CsNa2SbSe4 (space group I-42m); hybrid DFT (HSE06); volume per atom: 34.4 Å³ per atom
Cd6SSeTe4 (space group Cm); vdW-DF2; volume per atom: 37.1 Å³ per atom
ilmenite cadmium titanate (space group R-3); MACE-MPA-0 (machine-learned potential); volume per atom: 12.2 Å³ per atom [expt.: volume = 11.85 Å³/atom (diffraction)]
CdMg3S3Se (space group Amm2); HSE06@PBE; calculated E_gap: 2.87 eV
Ba3Ti2O7 (space group Imm2); DFT (LDA); calculated smallest direct gap: 2.193 eV
PtZn7Ag (space group Fmm2); DFT (PBEsol); B0: 119 GPa
Co3Al2 (space group R-3m), +0.8% uniaxial strain along [0001]; DFT (r2SCAN); DOS near EF (about ±0.2 eV): 0.596 states/eV per atom; near-EF spin polarization: -36.90 %; maximum local spin moment: 1.272 Bohr magnetons; energy relative to the unstrained structure: 0.705 meV atom⁻¹; σ (uniaxial, tension positive): 2.209 GPa
InCuSn8 (space group C222); DFT (r2SCAN); volume per atom: 26.1 Å³ per atom
Mn2B3 (space group Cmcm), no spin; DFT (PBEsol); volume per atom: 7.4 Å³ per atom
ruthenium tetroxide (RuO4) (space group C2/c); vdW-DF (remark: doubtful); hole eff. mass (directional harmonic avg.): 4.410 m_0
Ag2AlGaGeO6 (space group C2); MACE-MPA-0 (machine-learned potential) (remark: without LO-TO splitting); highest Γ-point phonon frequency: 630 cm^-1
C5H4N2O3Se2 (space group P-1), pressure: 2 GPa; r2SCAN+D4; volume per atom: 10.6 Å³ per atom
Cs2MoCl4IBr (space group I4mm); DFT (r2SCAN); magnetic moment per atom: 0.22 μB/atom
Zr2Ti3Ge4 (space group P2_1/c), pressure: 8 GPa; DFT (PBEsol); volume per atom: 15.9 Å³ per atom
D019 Co3Pt, 120° magnetic order; DFT (PBEsol); average nearest-neighbor distance ⟨dNN⟩: 2.472 Å
NbMo2O6 (space group P42/mnm); hybrid DFT (HSE06); calculated E_gap: 0.00 eV
Ta6SiC2 (space group P-6); DFT (r2SCAN); density: 14.79 g/cc; average nearest-neighbor distance ⟨dNN⟩: 2.384 Å; unit-cell edge length a: 6.833 Å; c-axis length: 3.160 Å; average Ta-site bond length (2 nearest neighbors): 2.356 Å
BaNa6As (space group R-3m); DFT (r2SCAN); density: 2.083 g/cc; average nearest-neighbor distance ⟨dNN⟩: 3.195 Å; unit-cell edge length a: 5.242 Å; c-axis length: 35.20 Å; average As-site bond length (8 nearest neighbors): 3.094 Å
N (space group Immm); DFT (r2SCAN); effective mass of electrons: 2.29 m_0
aluminum diboride (AlB2) (space group P6/mmm); PET-MAD-S 1.6 (machine-learned potential); volume per atom: 8.4 Å³ per atom
wurtzite manganese(II) sulfide, up-up-down-down spin configuration; BLYP; calculated E_gap: 0.57 eV
Hf2ZrGeO8 (space group Cmmm); hybrid DFT (HSE06); calculated E_gap: 4.17 eV
SrPt2SiGe (space group I4mm); DFT (r2SCAN); DOS near EF (about ±0.2 eV): 0.476 states/eV per atom
Li2Si3O7 (space group Pbcm); rigid-ion Morse (force field); volume per atom: 12.2 Å³ per atom [expt.: volume = 11.95 Å³/atom (298 K, diffraction)]